Computed values

formula & symmetry & case & theory & result & measured \\
\hline
Mg5TeSe3S & P21 & - & DD-r2SCANH with spin-orbit coupling & calculated energy band gap 4.36 eV & - \\
NaZnSbSe₄ & I4̄ & - & r2SCAN+rVV10 & bulk modulus 23 GPa & - \\
calcium ferrite-type strontium scandate & - & Na interstitial (Naᵢ) & the study of a defect (r2SCAN, against HSE06's band edges, with one trapped carrier's self-interaction removed) & defect formation energy at mid-gap under the most favorable growth conditions 2.06 eV; interstitial incorporation energy of sodium from its elemental phase, with the Fermi level at the centre of the band gap 2.06 eV & - \\
FrMgSb & P63/mmc & - & DFT-r2SCAN & shear modulus G 14 GPa; E 34 GPa & - \\
WB₄ (tungsten tetraboride) & R3̄m & - & r2SCAN+rVV10 & net magnetization 0.00 μB per atom & - \\
Ni₂Zn₃Ge & Fd3̄m & - & DFT-r2SCAN & formation energy per atom -0.21 eV atom⁻¹ & - \\
K₄W₄O₁₃ & Cmcm & - & DFT-r2SCAN & bulk modulus 119 GPa & - \\
Ca₄Cd₂As₂Se₃(011̄3) surface & P3̄m1 & - & r2SCAN+rVV10 & E_vac − E_VBM 4.12 eV & - \\
SrO & P63/mmc & - & DFT-r2SCAN & volumetric mass density 5.04 g cm⁻³; energy relative to the most stable decomposition products 48 meV atom⁻¹; atomization energy per atom 5.25 eV atom⁻¹ & SrO (Fm-3m): cohesive energy 1002 kJ/mol, or 5.193 eV per atom (heats of formation); SrO (cubic, Fm-3m): density 5.1 g/cm³ (298 K) \\
V2RuAu & P4/nmm & (001) surface & DFT-r2SCAN & surface energy σ 0.90 J m⁻² & - \\
Ti₁₁Pt₃B₁₂C₄ & P3̄m1 & - & DFT-r2SCAN & V/N 9.9 Å³/atom & - \\
AgZn₆AlTe₂S₆ & Cm & - & r2SCAN's harmonic phonons, and in part a learned potential's expansion of a structure that it relaxed and DFT didn't & band-gap ZPR with r2SCAN phonons -110 meV; Eg(300 K) − Eg(static) with r2SCAN phonons -204 meV; temperature derivative of the energy gap at T ≈ 300 K, with r²SCAN phonons -0.478 meV/K & - \\
BaCaPd3PtTl2In2 & Pm & - & DFT-PBEsol & shear modulus G 12 GPa; E 34 GPa & - \\
Zr₄N₅ & I4/m & - & DFT-r2SCAN & formation energy per atom -1.79 eV atom⁻¹ & - \\
Al₂Te₃ (aluminum telluride) & Cmc2₁ & (110) facet & DFT-r2SCAN & surface energy σ 0.27 J m⁻² & - \\
Hg₂Zn₂Sn₃GeP₈ & P4̄ & - & r2SCAN+rVV10 & bulk modulus 75 GPa & - \\
Ho₃Er₃Ta₄B₂₀ & Cmmm & - & r2SCAN+rVV10 & formation energy per atom -0.80 eV atom⁻¹ & - \\
MgAl₂GeAs₄ & I4̄2m & - & r2SCAN+rVV10 & net magnetization 0.00 μB per atom & - \\
MnTa₁₅O₄₁ & C2 & - & DFT-HSE06 & calculated energy band gap 0.35 eV & - \\
fluorite-type barium chloride & - & - & r2SCAN+rVV10 & formation energy per atom -3.01 eV atom⁻¹ & BaCl2 (C23, Pnma): formation enthalpy -859.8 kJ/mol (298 K) \\
Hf3Zr9O4 & R32 & (11-23) surface & DFT-r2SCAN & surface energy σ 1.93 J m⁻² & - \\
RhTi₃V₄S₁₄ & P3 & - & DFT-r2SCAN & net magnetization 0.32 μB per atom & - \\
Li2Mg3SnP4 & I-42m & - & DFT-r2SCAN & V/N 21.1 Å³/atom & - \\
CsY₃Zr₅N₉ & P3m1 & face: (0 1 6) & a learned potential, on slabs that it relaxed and DFT didn't & area fraction of the dominant facet family in the Wulff shape (MLIP-relaxed slabs, no DFT relaxation) 68 %; Wulff shape elongation (MLIP-relaxed slabs, no DFT relaxation) 1; Wulff particle sphericity Ψ (surface slabs relaxed by a machine-learning force field, not DFT) 0.58; proportion of the equilibrium habit covered by {016} faces, based on MLP-relaxed slabs without DFT re-relaxation 32 % & - \\
K₃ScBr₆ & R3̄ & - & r2SCAN+rVV10 & formation energy per atom -1.97 eV atom⁻¹ & - \\
Rb₂Ni₉In₁₁ & R3̄m & - & r2SCAN+rVV10 & V/N 20.5 Å³/atom & - \\
KScO₂ & I4̄2d & - & DFT-HSE06 & calculated Eg^dir 5.20 eV; volumetric mass density 2.69 g cm⁻³; energy relative to the most stable decomposition products 67 meV atom⁻¹ & KScO2 (α-NaFeO2 type, R-3m): density 3.46 g/cm³ (powder) \\
Al₄Ge₃O₁₂ & P2/m & - & DFT-r2SCAN & bulk modulus 207 GPa & - \\
Hf₅Al₂C₃ & R3̄m & - & DFT-r2SCAN & bulk modulus 156 GPa & - \\
Zr₅CN₄ & R3̄m & pH: 1 & a Pourbaix diagram (r2SCAN, with tabulated energies of ions and oxides) & Gibbs free energy relative to the stable Pourbaix phases at 0.3 V and pH 1 2.14 eV atom⁻¹; fraction of non-O, non-H atoms dissolved or released as gas at pH 1 and 0.3 V 50 %; volume of O-bearing solid corrosion products normalized to the volume of material consumed (pH 1, 0.3 V) 1.4 & - \\
LaAlBr6 & Pnna & - & DFT-r2SCAN & V/N 42.5 Å³/atom & - \\
Mg₂Tc(BF₄)₆ & P1̄ & - & r2SCAN+rVV10 & bulk modulus 29 GPa & - \\